Calculated properties

Q: What does DFT-r2SCAN give for the (1 1 0) face of GePb [F-43m] (d_slab = 13.7 Å) (remark: doubtful)?
A: The density of states within about 0.2 eV of the Fermi energy is 0.149 states/eV per atom.

Task: estimate the DFT-r2SCAN result for Ba3P4 [Cc].
Answer: lattice parameter a 6.216 Å, cell length b 18.32 Å and unit cell dimension c 8.091 Å

As measured, MoSSe (Janus 1H monolayer, P3m1) has an optical gap of 1.75 eV (monolayer, 77 K, photoluminescence).
Task: estimate the HSE06@PBE result for an atomically thin sheet of MoSSe [Cm] (1-layer).
Answer: computed band gap E_g 2.1 eV

In the lab, Ag (Fm-3m) shows a mean surface energy of 1.14 J/m² (crystal-vapor).
Task: estimate the DFT-PBEsol result for the (0001) surface of 4H-Ag [P63/mmc] (11.8 Å film).
Answer: surface formation energy 1.0 J/m²

Task: estimate the DFT-PBEsol result for the (10-10) face of AgLi6Zn [R-3m] (d_slab = 6.5 Å).
Answer: mean NN distance 2.658 Å, vertical distance between the film's topmost and bottommost nuclei 8.279 Å and shortest interatomic contact 2.469 Å

Q: What does DFT-PBE give for the (1 1 0) face of zinc blende Si0.5Sn0.5 (H-capped slab of thickness 10.7 Å)?
A: The slab thickness between the outermost non-H nuclei is 8.512 Å and the minimum interatomic distance excluding H atoms is 2.604 Å.

Task: estimate the DFT-PBE result for the (1 1 0) face of ordered Zr0.5Ti0.5Si2 [F222] (d_slab = 8.6 Å).
Answer: mean NN distance 2.545 Å, vertical distance between the film's topmost and bottommost nuclei 7.721 Å and shortest interatomic contact 2.446 Å

Task: estimate the DFT-PBE result for phosphorus incorporated on the sulfur sublattice (P_S) (next to 2 Zn) in ordered Mg0.5CdZn0.5SO [Amm2] (1 in every 8 substituted).
Answer: lattice parameter a 3.786 Å, cell length b 8.790 Å, unit cell dimension c 9.454 Å, average distance from the dopant site to its 2 nearest neighbors 2.334 Å and relative change in mean atomic volume 0.394 %

Task: estimate the DFT-PBE result for the (11-20) face of ordered GeTe0.5Se0.5 [R3m] (d_slab = 10.1 Å).
Answer: electron affinity χ 4.3 eV

Q: What does HSE06@PBE give for 2H-MoS2 [P63/mmc] (under +0.75% of biaxial strain in the (0001) plane)?
A: The computed width of the largest electronic gap close to E_F is 1.266 eV and the computed energy gap between occupied and unoccupied states is 1.266 eV.

Experiment gives TiO2 (anatase, I41/amd) an ionisation energy of 7.3 eV (valence band maximum relative to vacuum).
Q: What does r²SCAN+rVV10 give for the (110) surface of anatase TiO2 [I41/amd] (9.3 Å film)?
A: The IP is 7.0 eV.

Q: What does DFT-r2SCAN give for indium incorporated on the silicon sublattice (In_Si) in ordered Ge0.75Si0.25 [P-1] (1 in every 8 substituted)?
A: The computed width of the largest electronic gap close to E_F is 0.370 eV and the computed energy gap between occupied and unoccupied states is 0.000 eV.